Calculated properties

Q: What does r2SCAN give for NaTlF4 (space group P3121)?
A: The static dielectric constant is 9.

Task: estimate the r2SCAN result for B₂Mg₃O₈Pd (space group C2/m, No. 12).
Answer: static dielectric constant 9

Task: estimate the r2SCAN and PBEsol+U result for Fe₂O₃Pr₂Se₂ (space group I4/mmm, No. 139).
Answer: static dielectric constant 22

Task: estimate the r2SCAN and r2SCAN+rVV10 result for SrLaAgTe2Se (space group Cmcm).
Answer: static dielectric constant 15

Q: What does PBEsol+U give for Eu₂GeSe₄ (space group P2₁, No. 4)?
A: The static dielectric constant is 13.

Q: What does r2SCAN give for weberite Ca₂O₇Sb₂?
A: The static dielectric constant is 17.

Task: estimate the r2SCAN and r2SCAN+rVV10 result for Br₂Pd (space group C2/c, No. 15).
Answer: static dielectric constant 6

Task: estimate the r2SCAN and r2SCAN+rVV10 result for SrSe2F10 (space group C2/c).
Answer: static dielectric constant 8

Q: What does r2SCAN give for Ba₃NaO₆Ta (space group R3̄c, No. 167)?
A: The static dielectric constant is 20.

Task: estimate the r2SCAN result for Sr3AlO4F (space group I4/mcm).
Answer: static dielectric constant 17

Q: What does r2SCAN give for ordered Ge₀.₃₁₂₅Si₀.₆₈₇₅ (space group P1, No. 1)?
A: The static dielectric constant is 13.

Task: estimate the r2SCAN result for HfNbO₁₂P₃ (space group R3c, No. 161).
Answer: static dielectric constant 10

Task: estimate the r2SCAN result for βII-Li₃O₄V.
Answer: static dielectric constant 7
Experimentally, it has a static permittivity of 6.65 (powder, microwave dielectric measurement).

Task: estimate the r2SCAN result for LaBiO2S (space group P3m1).
Answer: static dielectric constant 35

Task: estimate the r2SCAN+U and HSE06 result for B₃CrO₉Sr₃ (space group R3̄, No. 148).
Answer: static dielectric constant 10

Task: estimate the r2SCAN+rVV10 and HSE06 result for CeCsS₂ (space group R3̄m, No. 166).
Answer: static dielectric constant 11

Task: estimate the r2SCAN result for KNdO₈S₂ (space group P1̄, No. 2).
Answer: static dielectric constant 8

Task: estimate the r2SCAN and r2SCAN+rVV10 result for As₂BeK₄ (space group R3̄m, No. 166).
Answer: static dielectric constant 8

Q: What does r2SCAN and r2SCAN+rVV10 give for CdSeTe₄Zn₄ (space group Imm2, No. 44)?
A: The static dielectric constant is 10.

Q: What does r2SCAN+U and HSE06 give for perovskite NdO₃Ti?
A: The static dielectric constant is 19.

Q: What does r2SCAN give for BaKO₄P (space group Pnma, No. 62)?
A: The static dielectric constant is 9.

Q: What does r2SCAN give for HoMoB4 (space group Pbam)?
A: The static dielectric constant is 36.

Q: What does r2SCAN give for Bi6TeO12 (space group R-3)?
A: The static dielectric constant is 26.

Task: estimate the r2SCAN result for spinel CdEr₂S₄.
Answer: static dielectric constant 13